1. GaAs (gallium(III) arsenide), (110)-plane biaxial strain: +2%: GFN1-xTB (tight binding) atomic volume 24.8 A^3/atom [experiment: unstrained GaAs (F-43m): volume = 22.59 Å³/atom (diffraction)]
2. Cu2In4Ni [I4/mmm, no. 139]: PBEsol bulk modulus B 93 GPa
3. CaLi4Sb2 [R-3m, no. 166]: PBEsol bulk modulus B 34 GPa
4. ordered In0.2Al0.8As0.2Sb0.8 [R3m, no. 160], uniaxial strain ε = -0.75% along [11-20]: HSE03 calculated lowest direct band-gap energy E_dir 0.351 eV
5. Li2RaGeSe4 [I-42m]: PBEsol elastic stiffness c13 24.34 GPa, elastic stiffness c33 45.36 GPa, elastic stiffness c44 15.66 GPa, Poisson's ratio (Hill) 0.295, polycrystalline longitudinal sound velocity 3.406 km/s, transverse acoustic velocity vT in polycrystalline form 1.837 km/s
6. chalcopyrite zinc tin nitride [I-42d, no. 122], uniaxial strain ε = +2% along [001]: B1WC calculated energy gap 1.01 eV
7. K4TeSe [P4/mmm], on the lattice of Rb4TeSe: r2SCAN softest optical mode frequency at q = 0 (negative if unstable) 52.12 cm-1
8. AlHfSe [P4/nmm, no. 129]: HSEsol+SOC atomic volume 18.8 A^3/atom
9. AlCuMo [P4/nmm, no. 129]: r2SCAN+SOC atomic volume 14.0 A^3/atom
10. NOSb [Cc, no. 9]: PBEsol softest optical mode frequency at q = 0 (negative if unstable) 128.9 cm-1, mean electronic dielectric constant ε∞ 4.372, long-wavelength index of refraction (isotropic average) 2.091
11. AgGa2LiS4 [I-42m, no. 121], (001)-plane biaxial strain: -1.2%: PBEsol (remark: without LO-TO splitting) highest phonon wavenumber at q = 0 (without LO–TO splitting) 411 cm-1
12. AlOSc3 [Pm-3m, no. 221]: LAK E_f -1.53 eV atom⁻¹
13. Cu2Sn2Zr [I4/mmm, no. 139]: PBEsol elastic stiffness c33 137.5 GPa, elastic stiffness c44 6.77 GPa, Poisson's ratio (Hill) 0.443
14. ordered Mg0.5Cd0.5PtIn [P-4m2, no. 115]: HSE06 atomic volume 21.5 A^3/atom
15. CoMo3 [Pm-3n, no. 223]: PBEsol theoretical density 10.20 g/cm3, avg. NN distance rNN 2.488 Å, cell length a 4.833 Å, avg. NN distance at the Co site (12 neighbors) 2.702 Å
16. vanadium aluminum carbide MAX phase [P63/mmc, no. 194], uniaxial strain ε = -3% along [11-20]: optB88-vdW mean density of states in a window of roughly ±0.2 eV centred on EF 0.572 states/eV per atom, strain energy per atom 10.08 meV per atom, uniaxial stress (tension positive) -9.149 GPa
17. Pd3Ag3Sn2 [P-6m2]: PBEsol E_f -0.27 eV atom⁻¹
18. Au3Y4Zn [P4/mmm, no. 123]: r2SCAN E_f -0.81 eV atom⁻¹
19. Ag2Cu2SbSn [P4mm, no. 99]: HSE06 (remark: without LO-TO splitting) highest phonon wavenumber at q = 0 (without LO–TO splitting) 177 cm-1
20. CoGe2Hf [P4/nmm, no. 129]: LDA mean density of states in a window of roughly ±0.2 eV centred on EF 0.522 states/eV per atom
21. AlB4N5 [I-4m2, no. 119]: PET-MAD-S 1.6 (machine-learned potential) elastic stiffness c44 299.4 GPa, Poisson's ratio (Hill) 0.165, theoretical Vickers hardness (Hv, empirical model) 41.31 GPa, polycrystalline longitudinal sound velocity 13.98 km/s, transverse acoustic velocity vT in polycrystalline form 8.858 km/s, elastic Debye temperature θD 1540 K
22. Pd2Pt2Zn [C2/m, no. 12]: PBEsol mean density of states in a window of roughly ±0.4 eV centred on EF 0.981 states/eV per atom
23. ordered Hg0.5Mg0.5S0.75Se0.25 [Pmm2, no. 25]: TM calculated energy gap 1.04 eV
24. K2CoF2Br2 [C2/m], +2% biaxial strain in the (001) plane: HSE06 (remark: doubtful: two programs disagree under PBEsol) strain energy per atom 2.463 meV per atom